C28H12F4N4O2S2 (P-1): calculated and measured properties

Volume
- expt.: 11.58 Å³/atom (298 K, diffraction)
- calculated, HSE06+D3: 11.37 Å³/atom
- calculated, PET-MAD-S 1.6+D3(BJ) (machine-learned potential): 11.29 Å³/atom
- calculated, rVV10: 10.93 Å³/atom
- calculated, r2SCAN+D3(BJ): 10.95 Å³/atom
- calculated, r2SCAN+D3(BJ)-ATM: 11.07 Å³/atom
- calculated, r2SCAN+rVV10: 10.78 Å³/atom
- calculated, r2SCAN+D4: 11.03 Å³/atom